First-principles data

trigonal MgZn$_{2}$O$_{3}$ (P$\bar{3}$m1), (0001)-plane biaxial strain: +3% by PBE+D3(BJ) → volume 10.1 Å³/atom
trigonal Ge$_{2}$Ga$_{2}$Te$_{5}$ (P$\bar{3}$m1), under biaxial strain of +2.4% in the (0001) plane, other dimensions fixed by rev-vdW-DF2 → mean in-plane stress, positive in tension 2.164 GPa
rhombohedral potassium hexafluoroarsenate by GW (G₀W₀@PBE) → calculated band gap 9.72 eV
matlockite-type neodymium oxychloride, +1% strain applied along the [100] axis by GGA-PBEsol → volume 17.6 Å³/atom; vs measured: unstrained NdOCl (P4/nmm): volume 18.25 Å³/atom (diffraction)
trigonal CaMg$_{2}$Bi$_{2}$ (P$\bar{3}$m1) by PET-OMat-S (machine-learned potential) → shear modulus (Hill average) 20.26 GPa, Young's modulus (Hill average) 50.81 GPa, elastic constant C11 64.54 GPa, elastic constant C12 24.25 GPa, elastic constant C13 19.71 GPa, elastic constant C33 55.27 GPa
tetragonal La$_{2}$ScAlO$_{6}$ (P4/mmm), at p = 3 GPa by GGA-PBE (remark: doubtful) → hole mass (harmonic mean over directions) 0.767 m_e
trigonal ScAlN$_{2}$ (P3m1), at p = 16 GPa by GGA-PBE → calculated band gap 1.68 eV
Sb2S3, sheet, -1% biaxial strain in its plane by HSE → calculated smallest direct gap 2.061 eV
rhombohedral InGa$_{4}$AlP$_{6}$ (R3) by GGA-PBEsol → hole mass (harmonic mean over directions) 0.272 m_e
trigonal Hg$_{2}$STe (P3m1), lattice parameters set to Cd$_{2}$STe values by GGA-PBEsol (remark: doubtful) → elastic constant C44 6.74 GPa, Poisson's ratio (Hill average) 0.427, longitudinal speed of sound in a polycrystal 2.831 km/s, transverse speed of sound in a polycrystal 1.010 km/s, elastic Debye temperature 110.9 K
boron nitride, free-standing 2D crystal by HSE06@PBE → ionization energy 6.62 eV
Ti4VN5 (R-3m), +2.25% biaxial strain in the (11-20) plane by r²SCAN → density of states within about 0.2 eV of the Fermi level 0.483 states/eV per atom, energy relative to the unstrained cell 17.02 meV/atom, mean in-plane stress, positive in tension 13.00 GPa
monoclinic GeSi$_{4}$C$_{5}$ (Cm) by PET-OMAD-S (machine-learned potential) → volume 10.6 Å³/atom
trigonal CuPbAl$_{2}$S$_{5}$ (P3m1) by rev-vdW-DF2 → formation energy -0.75 eV/atom
rhombohedral LiBiTi$_{2}$O$_{6}$ (R3), (0001)-plane biaxial strain: -1% by GGA-PBEsol → mean electron effective mass 1.76 m_e
TiTaNb2Ir8 (R3m), on the lattice of TiTaNb2Co8 by GGA-PBEsol → calculated band gap 0.00 eV